First-principles data

At the MACE-MPA-0 (machine-learned potential) level, hexagonal Tl2ZnLa2Li (P-6m2) shows a stiffness matrix element C44 of 25.11 GPa, a Poisson's ratio (Voigt–Reuss–Hill average) of 0.242, a polycrystalline longitudinal sound velocity of 2.921 km/s, a vt (polycrystal) of 1.704 km/s and a Debye temperature derived from elastic moduli of 189.7 K.
At the HSE06@PBE level, a free-standing 2D crystal of GST-124 shows a calculated VBM–CBM gap of 0.72 eV.
At the r2SCAN+rVV10 level, monoclinic triiron tetraselenide (C2/m) (no spin) (remark: doubtful: it includes the strain energy of another functional's geometry) shows a ΔE relative to the FM-initialized calculation of 196.4 meV per Fe atom.
At the PET-OMat-S (machine-learned potential) level, Ru3MnO8 (C2/m) (+3% biaxial strain in the (001) plane) shows a total energy per atom referenced to zero strain of 16.09 meV/atom and a mean in-plane stress σ∥ (positive = tensile) of 7.947 GPa.
According to GW (G₀W₀@PBE), KMgSb (P4/nmm) has a calculated VBM–CBM gap of 1.96 eV.
At the PBE+U level, monoclinic Cr2LaCaO6 (Pc) shows a cell parameter a of 5.453 Å, a unit-cell parameter b of 5.517 Å, a unit cell dimension c of 9.449 Å and a conventional-cell β of 125.2 degrees.
At the SevenNet-l3i5 (machine-learned potential) level, orthorhombic titanium orthosilicate (Pmma) shows a Voigt–Reuss–Hill shear modulus of 26.96 GPa, a Young's modulus E in the Hill approximation of 74.68 GPa, a Poisson's ratio (Voigt–Reuss–Hill average) of 0.385, a polycrystalline longitudinal sound velocity of 8.816 km/s, a vt (polycrystal) of 3.810 km/s and a Debye temperature derived from elastic moduli of 465.5 K.
According to GGA-PBEsol, Zr4NbN5 (R-3m) has a volumetric mass density of 7.606 g/cm3, a mean NN distance of 2.252 Å, a cell parameter a of 3.198 Å, a unit cell dimension c of 39.04 Å and a mean distance d_avg of the 6 nearest atoms from the Zr site of 2.269 Å.
According to HSE06@PBE, rhombohedral zinc silicon nitride (R3m) (-0.75% uniaxial strain along [11-20]) has a calculated minimum vertical band gap of 2.197 eV.
At the GGA-PBEsol level, orthorhombic HgCd4Te5 (Imm2) (+1% uniaxial strain along [100]) (remark: doubtful: the gap is so narrow that the bands may be inverted) shows an average electron effective mass of 0.03 m_e.
According to GGA-PBE, rhombohedral SnSi4 (R-3m) (+2.4% biaxial strain in the (10-10) plane) has a unit cell dimension c of 50.77 Å, a volumetric mass density of 3.192 g/cm3, a mean NN distance of 2.437 Å, a shortest Sn–X distance (X in the first shell) of 2.553 Å, a maximum first-shell bond length around tin of 2.677 Å and a lattice strain perpendicular to the (10-10) planes of -1.346 %.
According to r2SCAN+D3(BJ), hexagonal ReMo3S8 (P-6m2) has an atomic volume of 17.8 Å^3/atom.
Measurements on unstrained NbN (δ, cubic, Fm-3m) find a band gap of 0 eV (a metal, no gap). At the PW91 level, NbN (P63/mmc) (on the lattice of ZrN) shows a calculated VBM–CBM gap of 0.00 eV.
In experiments on Cu (Fm-3m), the band gap is 0 eV (a metal, no gap). At the SCAN level, fcc copper shows a calculated VBM–CBM gap of 0.00 eV.
According to r2SCAN meta-GGA, Ga2NP (P3m1) (+2.4% uniaxial strain along [0001]) has a softest optical mode frequency at q = 0 (negative if unstable) of 100.1 cm-1.
According to GGA-PBE, orthorhombic scandium orthotantalate (Cmc2_1) (remark: doubtful) has a hole effective mass (harmonic mean over directions) of 1.481 m_e.
According to vdW-DF2, double perovskite RuLa2LiO6 (-2.25% biaxial strain in the (010) plane, other dimensions held) has a net spin moment of 0.30 Bohr magnetons per atom.
As measured, Mg0.25Zn0.75O (alloy, wurtzite, P63mc) has a band gap of 3.8 eV (film, 300 K, optical absorption). At the GW (G₀W₀@PBE) level, trigonal Zn3MgO4 (P3m1) (-1% uniaxial strain along [0001]) shows a calculated minimum vertical band gap of 2.567 eV.
At the GGA-PBEsol level, monoclinic Ti3ZrSi3Ge (Pm) shows an E_f of -0.83 eV atom⁻¹.
At the GGA-PBE level, monoclinic Ti3NbO8 (C2/m) (+2.4% uniaxial strain along [100], other dimensions held) (remark: doubtful) shows an electronic DOS in a window of about ±0.4 eV centered on the Fermi energy of 0.357 states/eV per atom and a spin polarization P close to the Fermi level of 25.04 %.
At the PW91 level, hexagonal AgK5S3 (P-62m) shows an E_f of -0.85 eV atom⁻¹.
At the rev-vdW-DF2 level, rhombohedral B6N5As (R32) (at 3 GPa) shows a volume change of -6.743 %.
According to PBE+U, tetragonal EuB2Si2 (I4/mcm) has an E_f of -0.04 eV atom⁻¹.
According to revPBE, orthorhombic tantalum disulphide (Pnnm) has an electronic DOS in a window of about ±0.2 eV centered on the Fermi energy of 0.499 states/eV per atom.